- BiS$_2$ [C2/m, #12], -1.6% uniaxial strain along [001]: r2SCAN+D3(BJ) a 15.79 Å, lattice parameter b 4.030 Å, c 11.23 Å, ρ$_{calc}$ 6.378 g cm⁻³, average distance from each atom to its closest neighbor 2.433 Å, shortest bond length from Bi to its first coordination sphere 2.621 Å
- Na$_2$LiCa$_6$N$_3$Se$_3$ [C2/m, #12]: HSE06 calculated lowest direct bandgap 1.787 eV
- URu4B [P6/mmm]: TM magnetic moment per atom 0.20 μB/atom
- α-IrSn$_4$: r2SCAN+rVV10 cell volume per atom 23.0 A^3/atom; vs observed: IrSn4 (I41/acd): volume 22.66 Å³/atom (diffraction)
- C$_6$H$_8$N$_2$O$_2$ [P2$_1$/c, #14], at 1.5 GPa: HSE12s calculated band-gap energy 3.14 eV
- NbReS$_4$ [R3m, #160]: r2SCAN+D3(BJ) ρ$_{calc}$ 6.217 g cm⁻³, average distance from each atom to its closest neighbor 2.425 Å, a 3.288 Å, c 34.86 Å, mean distance d$_{avg}$ of the 6 nearest atoms from the Re site 2.392 Å
- LaTlInSbSe$_4$ [P2/m, #10]: r²SCAN E$_f$ -0.96 eV per atom
- Hf$_5$ZrSe$_3$ [R3, #146], on the lattice of Hf5ZrS3: MACE-MPA-0 (machine-learned potential) B$_0$ 226 GPa
- TaVO$_5$ [Pmc2$_1$, #26], +4.5% biaxial strain in the (001) plane, other dimensions held: LAK effective mass of electrons 1.57 mₑ
- Na2SeS [P63mc], -0.8% biaxial strain in the (10-10) plane: r²SCAN orientationally averaged effective hole mass (harmonic average) 0.820 mₑ, ΔE vs. the undeformed cell 0.569 meV atom⁻¹, average in-plane stress (tensile positive) -0.411 GPa
- BaCu2TiS4 [I222], at 1.5 GPa: sX-LDA calculated band-gap energy 1.73 eV
- MoVS$_2$Se$_2$ [P-6m2, #187]: rVV10 E$_f$ -0.78 eV per atom
- MoPt4 [I4/m], +2.4% biaxial strain in the (001) plane: r²SCAN (remark: doubtful) ΔE vs. the undeformed cell 18.37 meV atom⁻¹
- Y$_3$CoScS$_7$ [P6$_3$, #173]: PBEsol E$_f$ -1.71 eV per atom
- 2H-GaAs, +1.8% shear strain between [0001] and [1-100]: PET-OMAD-S (machine-learned potential) ΔE vs. the undeformed cell 0.721 meV atom⁻¹, shear component of the stress tensor 0.559 GPa
- Rh2Pt3 [R-3m]: r²SCAN DOS within ~0.2 eV of E$_F$ 1.599 states/eV per atom
- Mg$_3$Co$_4$Ga [P4/mmm, #123], on the lattice of Mg3Rh4Ga: rMS-RPBEl (remark: doubtful: the cell isn't fully relaxed) magnetic moment per atom 0.59 μB/atom
- VPd3 [Fmmm], +2% biaxial strain in the (001) plane: PBEsol a 5.500 Å, lattice parameter b 5.507 Å, c 7.543 Å, ρ$_{calc}$ 10.76 g cm⁻³, average distance from each atom to its closest neighbor 2.710 Å, shortest bond length from V to its first coordination sphere 2.710 Å
- BiTlSeTe [P-6m2]: BEEF-vdW effective mass of electrons 0.13 mₑ
- CsCdCoH$_6$ [P312, #149], at 3 GPa: optB86b-vdW effective mass of electrons 1.07 mₑ
- CoGaGe [Pnma, #62]: r²SCAN E$_f$ -0.10 eV per atom
- B$_2$PN [I-42d, #122]: PET-MAD-S 1.6 (machine-learned potential) E$_f$ -0.48 eV per atom
- ordered Hf$_{0.25}$Zr$_{0.25}$Ti$_{0.5}$Te$_2$ [P2/m, #10], -2.25% uniaxial strain along [100]: r2SCAN+D3(BJ) cell volume per atom 28.4 A^3/atom
- SrNiPdGe [P-6m2, #187]: SevenNet-0 (machine-learned potential) lowest optical-branch frequency at the BZ center (negative for an imaginary mode) 36.68 1/cm